Computed values

IrCoV2Ge2 [Pm, #6]; hybrid DFT (HSE06); computed energy band gap: 1.36 eV
PaCuCsTe4 [P21/m, #11]; hybrid DFT (HSE06); computed band gap with SOC: 0.00 eV
Pt9Zr2Ge [P4/mmm, #123]; DFT (r2SCAN); computed energy band gap: 0.00 eV
TlPuO(AsO4) [C2/c]; r²SCAN+U; net magnetization: 0.35 T
Rb3CuMg2Br9 [C2/m]; r²SCAN+rVV10; electron effective mass along [010]: 0.92 m_0; me*[001]: 1.7 m_0; electron mass parallel to the a-axis: 22 m_0
InRuZr6 [R-3, #148]; DFT (r2SCAN); mean Bader basin volume V_Bader of Zr: 19.3 Å3; mean Bader basin volume V_Bader of Ru: 28.7 Å3; mean Bader basin volume V_Bader of In: 28.4 Å3
Na6H5F [C2/m, #12]; DFT (r2SCAN); r²SCAN bandgap excluding SOC: 4.70 eV
Ca3V2O8 [C2/m]; GW (G0W0 from r²SCAN); computed minimum vertical gap between the valence and conduction bands: 6.06 eV; quasiparticle renormalization factor Z at the VBM: 0.75; renormalisation factor Z at the conduction-band minimum: 0.76 [observed: Ca3V2O8 (R3c): optical gap 3.55 eV (powder, UV-vis diffuse reflectance onset)]
LiTlThTe3 [Cmcm]; r²SCAN+rVV10; 6s-projected electron count per Tl site in the occupied bands: 1.9; Tl 6s-band center vs. VBM (occupied states): -4.55 eV; 6p-projected electron count per Tl site in the occupied bands: 1.0; 6d-projected electron count per Th site in the occupied bands: 2.4; 5f-projected electron count per Th site in the occupied bands: 0.6; Th 5f-band center vs. VBM (occupied states): -0.97 eV
AuFeO3 [C2/m, #12]; r²SCAN+U; highest spin moment in any atom-centred sphere: 3.81 Bohr magnetons
Ag6TeS2 [C2/m]; r²SCAN+rVV10 (remark: elastically unstable); elastic constant C46: 4.5 GPa
Al9Pd3Ca2 [Cmcm, #63]; DFT (r2SCAN); unscreened intraband plasma energy: 3.21 eV; lowest of the three principal unscreened plasma energies: 2.31 eV; position of the lowest plasmon resonance: 15.66 eV; solar absorptance of an opaque sample: 44 %; daylight transmission at 10 nm thickness: 14 %; hyperbolic window width: 0.00 eV